{"compound": "Ru2Ge3", "space_group": "P-4c2", "method": "r²SCAN+rVV10", "calculated widest gap near the Fermi level [eV]": 0.452, "calculated gap between filled and empty levels [eV]": 0.452, "measured": "band gap 0.34 eV (tetragonal (high-temperature), high-temperature phase, from resistivity, resistivity vs temperature)"}
{"compound": "AuYO2", "space_group": "R-3m", "system": "neutral gold vacancy, supercell size: 28 atoms", "method": "PBEsol", "calculated widest gap near the Fermi level [eV]": 3.044, "calculated gap between filled and empty levels [eV]": 0.000}
{"compound": "ordered Y3Sc0.5Ga0.5N4", "space_group": "R-3m", "method": "r²SCAN+D3(BJ)-ATM", "calculated widest gap near the Fermi level [eV]": 0.696, "calculated gap between filled and empty levels [eV]": 0.696}
{"compound": "PbIn2CaBr6", "space_group": "R3", "system": "neutral antisite calcium on the indium sublattice (site 1 of 2), supercell size: 30 atoms", "method": "r2SCAN", "calculated widest gap near the Fermi level [eV]": 1.842, "calculated gap between filled and empty levels [eV]": 0.947}
{"compound": "ZnSiO3", "space_group": "R3m", "system": "N substituting for O (site 1 of 3), 16.7% N", "method": "GW (G0W0 from r²SCAN)", "calculated widest gap near the Fermi level [eV]": 1.658, "calculated gap between filled and empty levels [eV]": 1.658}
{"compound": "ordered In0.6Ga0.4P0.8As0.2", "space_group": "I-4m2", "method": "LC-ωPBE", "calculated widest gap near the Fermi level [eV]": 6.105, "calculated gap between filled and empty levels [eV]": 6.105}
{"compound": "Zn5MgO6", "space_group": "Pm", "method": "HSE06", "calculated widest gap near the Fermi level [eV]": 2.733, "calculated gap between filled and empty levels [eV]": 2.733}
{"compound": "K2AuAgO4", "space_group": "Amm2", "method": "r²SCAN+D3(BJ)", "remark": "doubtful: it relaxed to a cell whose proportions differ from the given one's by over 8%", "calculated widest gap near the Fermi level [eV]": 1.010, "calculated gap between filled and empty levels [eV]": 1.010}
{"compound": "ordered GaSe0.75S0.25", "space_group": "P-6m2", "system": "neutral selenium vacancy (site 3 of 3), supercell size: 48 atoms", "method": "r²SCANh", "calculated widest gap near the Fermi level [eV]": 1.117, "calculated gap between filled and empty levels [eV]": 1.117}
{"compound": "In2SrO4", "space_group": "Fd-3m", "system": "hydrogen at the oxygen position, substituted fraction x = 1/16", "method": "HSE06", "calculated widest gap near the Fermi level [eV]": 3.302, "calculated gap between filled and empty levels [eV]": 0.000, "measured": "undoped In2SrO4 (tunnel structure, Pnma): band gap 3.6 eV"}
{"compound": "Hf3S2Se2Te2", "space_group": "C2", "system": "neutral hafnium vacancy (site 1 of 3), supercell size: 27 atoms", "method": "optB88-vdW", "remark": "doubtful: the cell, or its vacuum, may be too small for this result", "calculated widest gap near the Fermi level [eV]": 0.515, "calculated gap between filled and empty levels [eV]": 0.000}
{"compound": "Ca2SiS4", "space_group": "Ama2", "system": "neutral antisite silicon on the sulfur sublattice (5-fold site), supercell size: 28 atoms", "method": "TASK", "calculated widest gap near the Fermi level [eV]": 1.466, "calculated gap between filled and empty levels [eV]": 1.466}
{"compound": "Cu2MnZrS4", "space_group": "Fmm2", "system": "Fe substituting for Mn, 1 in 4", "method": "HSE06", "remark": "doubtful", "calculated widest gap near the Fermi level [eV]": 2.229}
{"compound": "RbLaS2", "space_group": "R-3m", "method": "evGW@r²SCAN", "calculated widest gap near the Fermi level [eV]": 5.243, "calculated gap between filled and empty levels [eV]": 5.243, "measured": "RbLaS2 (R-3m): band gap 3.84 eV (doped, band edge in photoluminescence excitation)"}
{"compound": "CaCo2P2", "space_group": "P3221", "system": "Ru substituting for Co (site 2 of 2), 1 in 12", "method": "HSE06", "calculated widest gap near the Fermi level [eV]": 0.556, "calculated gap between filled and empty levels [eV]": 0.000}
{"compound": "Ga4CaO7", "space_group": "C2/c", "system": "phosphorus at the gallium position (site 2 of 2), substituted fraction x = 1/8", "method": "DD-PBE0", "calculated widest gap near the Fermi level [eV]": 4.471, "calculated gap between filled and empty levels [eV]": 4.471}